Calculated properties

crystal	space group	case	theory	remark	result	measured
rhombohedral KHgBr$_{3}$	R-3c	-	PBE+D4	doubtful: the gap is so narrow that the bands may be inverted	CBM effective mass 0.38 m_e	-
tetragonal ZrGeTiSiO$_{8}$	I-4m2	at 10 GPa	PW91	-	calculated band gap 1.51 eV	-
hexagonal BN	P-6m2	at 8 GPa	vdW-DF-cx	-	atomic volume 7.7 Å³/atom	BN (F-43m) at ambient pressure: volume = 5.91 Å³/atom (diffraction)
trigonal In$_{2}$GaAs$_{2}$Sb	P3m1	-	DFT (PBE)	-	calculated density 5.276 g/cm³; average distance from each atom to its closest neighbor 2.659 Å; lattice parameter a 4.383 Å; lattice parameter c 10.80 Å; average As-site bond length (4 nearest neighbors) 2.662 Å	-
tetragonal CaSrTi$_{2}$O$_{6}$	P4mm	-	WC	doubtful	hole effective mass (harmonic mean over directions) 1.299 m_e	-
monoclinic Sn$_{4}$Se$_{5}$S$_{3}$	Cm	-	DFT (PBEsol)	-	atomic volume 25.2 Å³/atom	-
tetragonal HfZrC$_{2}$	P4/mmm	-	DFT (PBEsol)	-	mean density of states in a window of roughly ±0.2 eV centred on E$_{F}$ 0.143 states/eV per atom; polycrystalline shear modulus in the Voigt-Reuss-Hill approximation 179.7 GPa; aggregate Young's modulus Y (VRH) 433.3 GPa; elastic stiffness coefficient c$_{11}$ 477.9 GPa; elastic stiffness coefficient c$_{12}$ 151.8 GPa; elastic stiffness coefficient c$_{13}$ 106.3 GPa	-
trigonal Sn$_{2}$Si$_{4}$C$_{5}$Ge	P3m1	+3.6% (10-10) biaxial strain, out-of-plane dimension fixed	DFT (PBEsol)	-	mean density of states in a window of roughly ±0.4 eV centred on E$_{F}$ 0.161 states/eV per atom; ΔE vs. the undeformed cell 37.28 meV atom⁻¹; average of the two in-plane principal stresses (tension taken as positive) 11.41 GPa	-
CoNiO2	P4/mmm	-	DFT (PBE)	not the ground state; doubtful	atomic volume 9.5 Å³/atom	-
tetragonal BaSrTi$_{2}$O$_{6}$	P4/mmm	-	DFT (PBE)	-	CBM effective mass 0.59 m_e	-
tetragonal Sr$_{2}$MnS$_{4}$	I4/mmm	+1.2% (001) biaxial strain	DFT (PBEsol)	-	atomic volume 22.0 Å³/atom	-
LiNiGaCl6	P-31c	-	MACE-MPA-0 (machine-learned potential)	not the ground state	bulk modulus K 43 GPa	-
1T-TiSe$_{2}$	P-3m1	-	optB88-vdW	-	wavenumber of the lowest-lying optical phonon at the Brillouin zone centre (negative if imaginary) 106.3 1/cm	-
beta-Sn	-	at 3 GPa	DFT (PBEsol)	-	mean density of states in a window of roughly ±0.2 eV centred on E$_{F}$ 0.440 states/eV per atom; mean Fermi speed 13.38 10⁵ m/s; direction-averaged ω$_{p}$ 9.441 eV; intraband plasma energy for polarisation parallel to the basal plane 9.688 eV; Drude plasma frequency for light polarized along c 8.924 eV; bulk resistivity × MFP, directional mean 7.998 10⁻¹⁶ Ω m²	-
tetragonal CeO$_{2}$	I4$_{1}$/amd	-	DFT-LDA	without LO-TO splitting	ω$_{max}$(Γ) 483 1/cm	CeO2 (cubic fluorite, Fm-3m): highest zone-centre phonon = 464 cm⁻¹ (ceramic, 300 K, Raman scattering)
CsCl-type YZn	-	-	optB88-vdW	-	atomic volume 22.7 Å³/atom	volume = 22.56 Å³/atom (diffraction)
tetragonal HfZr$_{3}$O$_{8}$	I-42m	-	DFT (PBE)	-	calculated band gap 4.04 eV	-
rhombohedral MnFe$_{2}$Al	R-3m	-2% (11-20) biaxial strain	DFT-LDA	-	lattice parameter a 3.878 Å; lattice parameter c 9.383 Å; calculated density 7.769 g/cm³; average distance from each atom to its closest neighbor 2.343 Å; shortest Fe–X distance (X in the first shell) 2.341 Å; maximum distance from Fe to its first-shell neighbors 2.410 Å	-
Co2PBr	P-6m2	-0.5% biaxial strain in the (0001) plane	DFT (PBEsol)	without LO-TO splitting	ω$_{max}$(Γ) 430 1/cm	-
MnFe6Co	P4/mmm	-0.5% biaxial strain in the (001) plane	PET-OMat-S (machine-learned potential)	-	atomic volume 11.3 Å³/atom	-
trigonal WMoSeTe$_{3}$	P3m1	at 3 GPa	rev-vdW-DF2	without LO-TO splitting	ω$_{max}$(Γ) 315 1/cm	-
trigonal Co$_{2}$NiAg	P3m1	+1% strain applied along the [0001] axis	EAM (force field)	-	ΔE vs. the undeformed cell 0.734 meV atom⁻¹; tension-positive uniaxial stress 1.831 GPa	-
Ti3P2S3	P-62m	-1% biaxial strain in the (0001) plane	DFT (r2SCAN)	-	mean density of states in a window of roughly ±0.2 eV centred on E$_{F}$ 0.212 states/eV per atom	-
TaNb3N4	C2	+1.5% shear strain between [100] and [001]	rVV10	doubtful: the k-points may have missed a band edge, or a crossing of bands	calculated band gap 0.43 eV	-
hexagonal Lu$_{2}$GaScO$_{6}$	P-6m2	+3% strain applied along the [1-100] axis	vdW-DF2	-	CBM effective mass 0.88 m_e	-
HgZnSTe	Pmm2	+1.6% biaxial strain in the (001) plane	DFT (PBE)	-	ΔE vs. the undeformed cell 2.174 meV atom⁻¹; average of the two in-plane principal stresses (tension taken as positive) 0.809 GPa	-
Gd2RhGa8	P4/mmm	-	PBE+U	-	net spin moment 0.00 Bohr magnetons per atom	-
TiO$_{2}$-II	-	[001] axis strained by -1.5%, remaining dimensions unchanged	rigid-ion Morse (force field)	without LO-TO splitting	ω$_{max}$(Γ) 868 1/cm	unstrained TiO2 (rutile, P42/mnm): highest zone-centre phonon = 826 cm⁻¹ (Raman)
orthorhombic MnFePt	Fmm2	-4.5% strain applied along the [001] axis	DFT (PBE)	-	atomic volume 12.9 Å³/atom	-
monoclinic SnCdSeTe	Pm	-	rev-vdW-DF2	-	atomic volume 28.0 Å³/atom	-
orthorhombic Li$_{2}$PdS$_{2}$	Immm	-	DFT (r2SCAN)	doubtful	hole effective mass (harmonic mean over directions) 1.208 m_e	-
orthorhombic BaSnO$_{3}$	Imma	-	DFT (PBE)	-	E$_{form}$ -2.20 eV atom⁻¹	-